1. Hf2N2O in P21/m, (010) surface, 6.8 Å film: LDA theoretical band-gap energy 1.78 eV
2. Ir₅V₄W in P4/mmm, #123: r2SCAN theoretical band-gap energy 0.00 eV
3. silver aluminum selenide in P-4m2, #115: HSE06 theoretical band-gap energy 1.86 eV; vs measured: AgAlSe2 (I-42d): band gap 2.55 eV
4. HfSi₃Ta₄ in I4/mcm, #140: HSE12s theoretical band-gap energy 0.00 eV
5. Cd₃MgSe₃Te in P3m1, #156, (11-20)-oriented surface, 8.7 Å film: HSE06 theoretical band-gap energy 2.42 eV
6. Hf₂Ir₅Ta in Pbam, #55: PBEsol theoretical band-gap energy 0.00 eV
7. CdNaS₃Sb in C2/c, #15, (001)-oriented surface, 16.5 Å film: HSE06 theoretical band-gap energy 2.89 eV
8. PtSSe in Pm, #6, two-dimensional (2D) nanosheet, 2 layers: r²SCAN+D3(BJ) theoretical band-gap energy 0.85 eV